Simulation summary

HSE gives ordered Rb0.5Na0.5LiSe (#99) (remark: doubtful) a hole effective mass mh* harmonically averaged over directions of 0.908 m_e.
PET-OMat-S (machine-learned potential) predicts that Li4Al3 (Immm) (remark: without LO-TO splitting) has a highest Γ-point phonon frequency of 373 cm^-1.
Measurements on unstrained NbS (P63/mmc) find a volume of 15.42 Å³/atom (diffraction). r²SCAN predicts that NiAs-type niobium monosulfide (#194) (under uniaxial strain of -2% in the [1-100] direction) has an average volume per atom of 15 Å³ per atom.
r²SCAN predicts that the tantalum silicide TaSi (#71) has a DOS within ~0.2 eV of EF of 0.170 states/eV per atom, an average Fermi velocity of 3.832 10⁵ m/s, a ħω_p (directional average) of 2.149 eV and an orientation-averaged ρλ product of 53.12 10⁻¹⁶ Ω m².